K3NbO(AsO4)2 (Pnma): theory against experiment

Volume
- calculated, r2SCAN meta-GGA: 16.06 Å³/atom
- calculated, r²SCANh: 15.97 Å³/atom
- measured: 15.96 Å³/atom (diffraction)